First-principles data

- NiAs-type SnCu, +2% strain applied along the [0001] axis: PBEsol lattice constant a 4.096 Å, lattice constant c 5.080 Å, density 8.201 g/cm³, mean distance to the nearest neighbour 2.612 Å, shortest distance from Sn to its first shell of neighbours 2.684 Å, longest distance from Sn to its first shell of neighbours 2.684 Å [observed: unstrained SnCu (NiAs type, P63/mmc): a = 4.198, c = 5.096 Å]
- diamond (C), under 5 GPa: PET-OMAD-S (machine-learned potential) mean lattice thermal conductivity at 300 K 2092 W/(m K), mean lattice thermal conductivity at 300 K with a single isotope of each element 2773 W/(m K) [observed: C (diamond, Fd-3m) at ambient pressure: thermal conductivity 2000 W/(m K) (type I)]
- hexagonal Tl (P63/mmc): PBEsol bulk modulus 37 GPa [observed: bulk modulus 35.9 GPa (300 K)]
- cubic Nb3Sn: PET-OMAD-S (machine-learned potential) volume 18.2 Å³ per atom [observed: volume 18.42 Å³/atom (diffraction)]
- cubic AuZn (Pm-3m), using the CuZn cell parameters: PBEsol (remark: without LO-TO splitting) top optical phonon 248 cm⁻¹
- MgGeN2 (R3m), -2.4% biaxial strain in the (0001) plane: PBEsol elastic constant C33 336.2 GPa, elastic constant C44 45.18 GPa, energy relative to the unstrained cell 15.54 meV/atom, mean in-plane stress, positive in tension -8.795 GPa, Poisson's ratio (Hill average) 0.309, longitudinal speed of sound in a polycrystal 7.546 km/s
- delta-WC, biaxially strained by +3% in the (0001) plane: PBE (remark: without LO-TO splitting) top optical phonon 565 cm⁻¹
- cubic Rb2S, biaxially strained by +1.6% in the (001) plane: MS2 calculated band gap 2.36 eV